First-principles data

Compound	Space group	Case	Method	Remark	Result	observed
Cu7Ag	P-6m2	-0.75% isotropic strain within the (10-10) plane	r²SCAN	-	c 4.173 Å; density 9.400 g/cm^3; average nearest-neighbour interatomic distance 2.533 Å; shortest Cu nearest-neighbour distance 2.487 Å; d_max from Cu to its first coordination shell 2.717 Å; (10-10) out-of-plane strain 0.876 %	-
T′-lanthanum cuprate	-	+0.8% isotropic strain within the (100) plane	r²SCAN	-	c 12.70 Å; density 6.646 g/cm^3; average nearest-neighbour interatomic distance 2.209 Å; shortest O nearest-neighbour distance 1.982 Å; d_max from O to its first coordination shell 2.379 Å; (100) out-of-plane strain -0.703 %	unstrained La2CuO4 (Cmce): density = 7.03 g/cm³ (single crystal, annealed in N2); unstrained La2CuO4 (tetragonal, I4/mmm): a = 3.81, c = 13.18 Å
Mn2Au3	I4/mmm	-	GGA-PBEsol	doubtful	c 14.48 Å	-
Ni3Au3Sn2	Pm	+1.6% biaxial strain in the (001) plane	r²SCAN	doubtful: the cells may differ in a second way, such as a distortion that only some of them made, so their differences needn't come from the stated change	c 5.465 Å; average nearest-neighbour interatomic distance 2.618 Å; shortest Sn nearest-neighbour distance 2.561 Å	-
Cu2ZnSnS4	I-4	-2.4% uniaxial strain along [110]	HSE	-	c 11.03 Å; density 4.567 g/cm^3; average nearest-neighbour interatomic distance 2.335 Å; shortest Zn nearest-neighbour distance 2.343 Å; d_max from Zn to its first coordination shell 2.348 Å; average strain perpendicular to the loading direction 0.719 %	unstrained Cu2ZnSnS4 (I-4): a = 5.432, c = 10.831 Å (295 K, neutron powder Rietveld refinement); unstrained Cu2ZnSnS4 (tetragonal, I-4): density = 4.6 g/cm³
LaRhNiSnSb	P4/nmm	-1% isotropic strain within the (100) plane	r²SCAN	-	c 10.39 Å; density 8.794 g/cm^3; average nearest-neighbour interatomic distance 2.689 Å; shortest La nearest-neighbour distance 3.335 Å; d_max from La to its first coordination shell 3.449 Å; (100) out-of-plane strain 0.864 %	-
CaCu5-type YCo5	-	uniaxial [11-20] strain of +2%	GGA-PBEsol	-	c 3.874 Å; density 8.047 g/cm^3; average nearest-neighbour interatomic distance 2.449 Å; shortest Co nearest-neighbour distance 2.365 Å; d_max from Co to its first coordination shell 2.463 Å; average strain perpendicular to the loading direction -0.630 %	unstrained YCo5 (P6/mmm): a = 4.94, c = 3.98 Å, density = 7.6 g/cm³ (X-ray density)
Cr8Co	I4/mmm	uniaxial [100] strain of -1.2%	GGA-PBEsol	-	c 2.827 Å; density 7.930 g/cm^3; average nearest-neighbour interatomic distance 2.413 Å; shortest Cr nearest-neighbour distance 2.397 Å; d_max from Cr to its first coordination shell 2.450 Å; average strain perpendicular to the loading direction 0.349 %	-
LaFeSi	P4/nmm	+3% isotropic strain within the (100) plane	r²SCAN	-	c 7.454 Å; density 5.872 g/cm^3; average nearest-neighbour interatomic distance 2.519 Å; shortest Si nearest-neighbour distance 2.298 Å; d_max from Si to its first coordination shell 2.347 Å; (100) out-of-plane strain -1.449 %	unstrained LaFeSi (tetragonal layered 111-type, P4/nmm): a = 4.11, c = 7.16 Å (powder X-ray diffraction)
ScAuAl	P-62c	+1.6% isotropic strain within the (10-10) plane	GGA-PBEsol	doubtful: the k-mesh, or the interpolation on it, may be too coarse	c 7.556 Å; shortest Sc nearest-neighbour distance 2.844 Å; d_max from Sc to its first coordination shell 3.222 Å	unstrained ScAuAl (P-62c): a = 7.229, c = 7.242 Å (single crystal, 295 K, single-crystal X-ray diffraction)
AuSbO2	R-3m	-1% biaxial strain in the (0001) plane	r²SCAN	doubtful	c 18.47 Å; average nearest-neighbour interatomic distance 2.100 Å	-
In3Ga4P4As3	R3m	-3% isotropic strain within the (0001) plane	HSE	doubtful: the cell may not be fully relaxed	c 70.97 Å; shortest Ga nearest-neighbour distance 2.361 Å; d_max from Ga to its first coordination shell 2.459 Å; (0001) out-of-plane strain 1.571 %	-
C20H20F6O4PS12	P-1	P = 1 GPa	r²SCAN+D3(BJ)	doubtful: two programs disagree under rVV10	c 15.82 Å	C20H20F6O4PS12 (P-1): a = 5.781, b = 9.22, c = 15.784 Å (single crystal, 293 K, single-crystal X-ray diffraction, on the paper's own axes)
ordered TiIn0.5Al0.5	P4/mmm	-0.8% isotropic strain within the (100) plane	r²SCAN	-	c 8.276 Å; density 5.705 g/cm^3; average nearest-neighbour interatomic distance 2.812 Å; shortest In nearest-neighbour distance 2.872 Å; d_max from In to its first coordination shell 3.029 Å; (100) out-of-plane strain 0.453 %	-
Hf5N4	I4/m	-2.4% biaxial strain in the (110) plane	r²SCAN	-	c 4.448 Å; density 14.15 g/cm^3; average nearest-neighbour interatomic distance 2.190 Å; shortest N nearest-neighbour distance 2.165 Å; d_max from N to its first coordination shell 2.287 Å; (110) out-of-plane strain 1.895 %	-
ordered In0.8Ga0.2N	I4/m	uniaxial [100] strain of +1.6%	HSE	-	c 4.562 Å; density 8.294 g/cm^3; average nearest-neighbour interatomic distance 2.218 Å; shortest N nearest-neighbour distance 2.152 Å; d_max from N to its first coordination shell 2.447 Å; average strain perpendicular to the loading direction -0.463 %	-
ZnGa2SnO6	R3	+2% uniaxial strain along [11-20]	HSE	-	c 13.70 Å; density 6.597 g/cm^3; average nearest-neighbour interatomic distance 1.953 Å; shortest Zn nearest-neighbour distance 2.025 Å; d_max from Zn to its first coordination shell 2.302 Å; average strain perpendicular to the loading direction -0.614 %	-
TiMoRu2	P4/mmm	-0.8% biaxial strain in the (100) plane	r²SCAN	-	c 6.495 Å; density 9.963 g/cm^3; average nearest-neighbour interatomic distance 2.628 Å; shortest Ti nearest-neighbour distance 2.594 Å; d_max from Ti to its first coordination shell 2.594 Å; (100) out-of-plane strain 0.666 %	-
Mg2ScAs2	P-3m1	-3% isotropic strain within the (10-10) plane	r²SCAN+D3(BJ)	-	c 6.412 Å; density 4.110 g/cm^3; average nearest-neighbour interatomic distance 2.602 Å; shortest Mg nearest-neighbour distance 2.548 Å; d_max from Mg to its first coordination shell 2.658 Å; (10-10) out-of-plane strain 2.666 %	-
NaCdF3	R3c	-	GGA-PBEsol	doubtful	c 15.03 Å	-
Ca3Cu2O4Cl2	I4/mmm	+2% biaxial strain in the (100) plane	r²SCAN	-	c 21.86 Å; density 3.890 g/cm^3; average nearest-neighbour interatomic distance 2.233 Å; shortest O nearest-neighbour distance 1.903 Å; d_max from O to its first coordination shell 1.963 Å; (100) out-of-plane strain -1.119 %	unstrained Ca3Cu2O4Cl2 (I4/mmm): c = 21.349 Å (powder)
Ba3CaTa4Ir4	I4mm	uniaxial [100] strain of +0.8%	r²SCAN	-	c 15.55 Å; density 10.05 g/cm^3; average nearest-neighbour interatomic distance 2.883 Å; shortest Ta nearest-neighbour distance 2.564 Å; d_max from Ta to its first coordination shell 2.589 Å; average strain perpendicular to the loading direction -0.391 %	-
MnN (manganese mononitride)	I4/mmm	-1% isotropic strain within the (100) plane	GGA-PBEsol	-	c 3.999 Å; density 6.827 g/cm^3; average nearest-neighbour interatomic distance 1.999 Å; shortest N nearest-neighbour distance 1.999 Å; d_max from N to its first coordination shell 2.048 Å; (100) out-of-plane strain 0.642 %	unstrained MnN (I4/mmm): a = 2.994, c = 4.175 Å (synchrotron powder X-ray diffraction)
K2MoOCl5 (potassium oxopentachloromolybdate(V))	I4mm	uniaxial [100] strain of -2%	r²SCAN	-	c 9.480 Å; density 2.667 g/cm^3; average nearest-neighbour interatomic distance 2.477 Å; shortest Cl nearest-neighbour distance 2.399 Å; d_max from Cl to its first coordination shell 2.527 Å; average strain perpendicular to the loading direction 0.580 %	-